Computed values

Ru-Rh-Co compound RuRh3Co2 (P3m1) / r2SCAN meta-GGA / atomic volume 13.0 Å^3/atom
In3Al5PAs7 (R3m) / DFT (PBEsol) / atomic volume 24.5 Å^3/atom
N (C2/m), at 1.5 GPa / PBEsol+D3(BJ) (remark: doubtful) / directional harmonic mean hole mass ⟨1/m_h*⟩⁻¹ 3.469 m_e
yttrium scandium selenide (YSc2Se3) (P-3m1) / SCAN+rVV10 / DOS near E_F (about ±0.2 eV) 0.559 states/eV per atom
Ir-Hg-Ga compound Ir2HgGa (Pm-3m) / r2SCAN meta-GGA / crystal density 17.41 g/cm³ / mean nearest-neighbor separation 2.637 Å / a 6.298 Å
Pu-In compound PuIn3 (Pm-3m) / HSE06 hybrid DFT (remark: not the ground state) / atomic volume 25.1 Å^3/atom
magnesium sodium tin sulfide (MgNa2SnS4) (P-42m), constrained to the MgAg2SnS4 lattice / GW (G₀W₀@r²SCAN) / calculated band gap 3.84 eV
tantalum phosphide (Fm-3m) / DFT (PBEsol) / K_0 199 GPa; vs observed: TaP (I41md): bulk modulus = 225 GPa (synchrotron XRD in a diamond anvil cell)
W-Ag compound WAg (Pm-3m), at 6 GPa / DFT (PBEsol) (remark: without LO-TO splitting) / ω_max(Γ) 169 cm^-1
Ba3SSe2 (Immm) / HSE06 hybrid DFT / atomic volume 35.2 Å^3/atom
C8H8OSe2 (P-1) / BEEF-vdW / directional harmonic mean hole mass ⟨1/m_h*⟩⁻¹ 2.445 m_e
titanium chromium ruthenium nitride (Ti2CrRuN4) (P3m1), constrained to the Mo2CrRuN4 lattice / DFT (PBEsol) / DOS near E_F (about ±0.2 eV) 0.675 states/eV per atom
Mo-Ru compound MoRu2 (C2/m), [100] axis strained by +3%, remaining dimensions unchanged / r²SCAN+rVV10 / DOS near E_F (about ±0.2 eV) 0.808 states/eV per atom
Ti-Pt-Li compound TiPt3Li2 (Cmmm), constrained to the TiPt3Au2 lattice / HISS+SOC / calculated band gap 0.00 eV
yttrium indium oxide (Y2In4O9) (Cm) / HSE06 hybrid DFT / calculated smallest valence-to-conduction band gap at the same k-point 3.149 eV
cerium cobalt arsenide (CeCoAs2) (P4/nmm) / PET-OMat-S (machine-learned potential) / lowest zone-centre optic mode frequency (negative when imaginary) 86.83 cm^-1